Q: What does DFT-PBE give for GaIn3N4 (space group Pm, No. 6)?
A: The volume per atom is 14.9 Å^3/atom.

Q: What does PET-MAD-S 1.6 (machine-learned potential) give for HfSiC2 (space group P63mc, No. 186)?
A: The volume per atom is 13.1 Å^3/atom.

Task: estimate the EAM (force field) result for CsCl-type ZrCu (uniaxially strained by +0.8% along [110]).
Answer: volume per atom 16.8 Å^3/atom

Task: estimate the DFT-PBEsol result for niobium mononitride (space group P63mc, No. 186).
Answer: volume per atom 12.9 Å^3/atom
Measurements on NbN (Fm-3m) find a volume of 10.47 Å³/atom (diffraction).

Task: estimate the MACE-MPA-0 (machine-learned potential) result for PbSiO4 (space group Pmn21, No. 31).
Answer: volume per atom 11.1 Å^3/atom

Q: What does MACE-MPA-0+D3(BJ) (machine-learned potential) give for CuNbO3 (space group R-3c)?
A: The volume per atom is 11.4 Å^3/atom.
When CuNbO3 (C2/m) is measured, the volume is 13.54 Å³/atom (diffraction).

Q: What does DFT-PBEsol give for monoclinic aluminium niobate (uniaxially strained by -0.5% along [001])?
A: The volume per atom is 11.8 Å^3/atom.

Task: estimate the MACE-MPA-0 (machine-learned potential) result for NiPtSi (space group Amm2, No. 38).
Answer: volume per atom 13.2 Å^3/atom

Task: estimate the DFT-PBEsol result for rock-salt CsCl (space group Fm-3m) (+1% biaxial strain in the (001) plane).
Answer: volume per atom 41.8 Å^3/atom
In the lab, unstrained CsCl (Fm-3m) shows a volume of 43.24 Å³/atom (diffraction).

Task: estimate the DFT-PBEsol result for SnSi11 (space group P3m1) (-2.25% biaxial strain in the (0001) plane).
Answer: volume per atom 20.3 Å^3/atom

Q: What does MACE-MPA-0 (machine-learned potential) give for rock-salt silver(I) chloride (space group Fm-3m, No. 225) ((111) plane strained biaxially by +2.4%)?
A: The volume per atom is 22.5 Å^3/atom.
Measurements on unstrained AgCl (Fm-3m) find a volume of 21.33 Å³/atom (diffraction).

Task: estimate the PET-OMat-S+D3(BJ) (machine-learned potential) result for Sn3GeSi2N8 (space group Pm, No. 6).
Answer: volume per atom 13.7 Å^3/atom